Simulation summary

crystal  space group  system  method  volume [Å³ per atom]  experiment
SnInCuTe3Se  P1, no. 1  -  PBE0-1/3  31.5  -
BiCd3ClI2  Pm, no. 6  -  r²SCAN+D4+SOC  37.5  -
ZnHgSeS  Cc, no. 9  -  MACE-MPA-0 (machine-learned potential)  25.1  -
HfSr2Se4  I4/mmm, no. 139  -  WC  28.7  -
Al3GaInP5  Imm2, no. 44  -  PET-MAD-S 1.6 (machine-learned potential)  21.4  -
Zn3PI3  Pm, no. 6  -1.2% uniaxial strain along [100]  r²SCAN  29.8  -
SnGeBi2S5  R3m  -  vdW-DF3-opt1  24.4  -
ordered Ge0.125Si0.875  Cm, no. 8  -  r²SCAN  20.4  -
magnesium orthogermanate  Fd-3m, no. 227  -  PET-OMat-S (machine-learned potential)  10.4  volume 10.01 Å³/atom (diffraction)
AgCu2AsTe4  Pmn21  -  PBEsol  27.2  -
Sr2Cu3Sn  R-3m  -  PET-OMat-S (machine-learned potential)  22.0  -
PbMg2SiSb4  I-4, no. 82  -  r²SCAN  33.2  -
TaVGe4  C2/m, no. 12  at 5 GPa  r²SCAN  14.9  -
PtPdGe  P6_3mc, no. 186  -  r²SCAN+D3(BJ)-ATM  15.8  -
pyrite-type magnesium peroxide  -  -3% biaxial strain in the (001) plane  LAK  9.1  -
sodium cadmium phosphate  I-4, no. 82  +1.5% biaxial strain in the (100) plane  LDA  14.8  unstrained NaCdPO4 (Pna21): volume 12.71 Å³/atom (diffraction)
InAlK2Te4  I-42m, no. 121  -  r²SCAN  34.0  -
ZnLi4N2  R-3m, no. 166  -  LDA  9.8  -
ordered Ga0.875Al0.125S  P3m1, no. 156  +0.5% uniaxial strain along [11-20]  rVV10  22.4  -
PdPtNi2  P4/mmm, no. 123  -  HSE06  13.6  -
CuPt2Nb  P4/mmm, no. 123  -  SOGGA  14.6  -
Bi2SnPbK2  P3m1, no. 156  -  HSE06  39.6  -
Ag2CuSi  P4/mmm  -  MACE-MPA-0 (machine-learned potential)  15.6  -
Y2AsN  P4/mmm, no. 123  at 10 GPa  HSE06  18.3  -
rock-salt TlCl  Fm-3m  -  LDA  29.8  TlCl (Pm-3m): volume 29.68 Å³/atom (diffraction)
BaGe2  R-3m  -  MACE-MPA-0 (machine-learned potential)  29.6  BaGe2 (I41/amd): volume 27.76 Å³/atom (diffraction)
MgPt2Cd  I4/mmm  -  HISS+SOC  16.2  -
MgZr2Zn  P4mm  -  HSE06  20.8  -
Ti2Se  P63/mmc  -  PET-OMAD-S (machine-learned potential)  16.9  Ti2Se (Pnnm): volume 16.46 Å³/atom (diffraction)
alpha-Ga2O3  R-3c  +1% biaxial strain in the (10-10) plane  GFN1-xTB (tight binding)  10.5  unstrained Ga2O3 (C2/m): volume 10.44 Å³/atom (273 K, diffraction)
NbIr3  Pm-3m  at 2 GPa  HSE06  14.5  NbIr3 (Pm-3m) at ambient pressure: volume 14.75 Å³/atom (diffraction)
ordered Nb0.75Ta0.25  Fm-3m, no. 225  -  LDA  17.2  -